Calculated properties

Compound	Symmetry	Case	Method	Result	lab value
tetragonal PdCuZr₄As₆	I4̄2m, no. 121	-	DFT (r2SCAN)	formation energy from the elements -0.88 eV atom⁻¹	-
SnTiO3	P21/m	-	rVV10	hole effective mass (harmonic mean over directions) 1.513 m₀; Voigt–Reuss–Hill shear modulus 26.45 GPa; Hill Young's modulus E_H 66.53 GPa; ν (Hill average) 0.257; longitudinal wave velocity of the polycrystalline aggregate 4.117 km/s	-
hexagonal ordered SrInP₀.₅As₀.₅	P6̄m2, no. 187	in the Sr₂Au₂PAs lattice	hybrid DFT (HSE06)	mean density of states in a window of roughly ±0.2 eV centred on E_F 0.429 states/eV per atom	-
tetragonal Ru₂Sc₃Mg	P4/mmm, no. 123	-	DFT (PBEsol)	mean density of states in a window of roughly ±0.2 eV centred on E_F 0.599 states/eV per atom; intraband plasma frequency ω_p (isotropic average) 4.644 eV; ω_p (basal plane) 4.497 eV; Drude plasma frequency for light polarized along c 4.926 eV; ρ × λ (directional average) 12.20 10⁻¹⁶ Ω m²; resistivity–mean free path product in the basal plane 12.68 10⁻¹⁶ Ω m²	-
B19 PdTi	-	(100) in-plane biaxial strain of +2.4%	HSE12	lowest optical phonon frequency at Γ (imaginary shown as negative) 73.01 cm^-1	-
InGa5BP7	R3m	on the lattice of InGa5BAs7	hybrid DFT (HSE06)	computed band gap 0.64 eV	-
tetragonal Os₂LaSi₂	I4/mmm, no. 139	in the TbOs₂Si₂ lattice	DFT (PBEsol)	mean density of states in a window of roughly ±0.4 eV centred on E_F 0.520 states/eV per atom; frequency of the highest optical mode at Γ in the computed cell 435.9 cm^-1	-
LaAlGe	P-6m2	-	DFT-LDA	mean density of states in a window of roughly ±0.2 eV centred on E_F 0.160 states/eV per atom	-
triclinic SiGeN₂O	P1, no. 1	(001) in-plane biaxial strain of +0.75%	hybrid DFT (HSE06)	volume 12.4 A^3/atom	-
tetragonal Ni₂PdPtSi₂	P4mm, no. 99	uniaxial ε_[001] = +1.6%, ε_⊥ = 0	OFR2	mean density of states in a window of roughly ±0.2 eV centred on E_F 0.170 states/eV per atom; E_strain 3.494 meV per atom; uniaxial tensile stress (negative in compression) 5.739 GPa	-
monoclinic TaInO₄	C2/m, no. 12	-	r²SCAN+rVV10	volume 14.1 A^3/atom	TaInO4 (P2/c): volume = 11.98 Å³/atom (diffraction)
2H-NbSe₂	-	(0001) in-plane biaxial strain of +3%	DFT-LDA	mean density of states in a window of roughly ±0.2 eV centred on E_F 1.044 states/eV per atom; E_strain 22.75 meV per atom; mean in-plane normal stress in the tension-positive convention 5.386 GPa	-